Calculated properties

kesterite SnZnCu2Se4 (I-4) (ε_biax = +1% in the (001) plane) was studied in r2SCAN meta-GGA, where its a-axis lattice constant equals 5.756 Å, its cell length c equals 11.24 Å, its mass per unit volume equals 5.591 g/cm^3, its mean NN distance equals 2.447 Å, its shortest Cu nearest-neighbour distance equals 2.418 Å and its longest Cu bond length in the first coordination shell equals 2.424 Å. Measurements on unstrained SnZnCu2Se4 (I-4) find a = 5.695, c = 11.342 Å (295 K, neutron powder Rietveld refinement). Measurements on unstrained SnZnCu2Se4 (tetragonal, I-4) find a density of 5.68 g/cm³.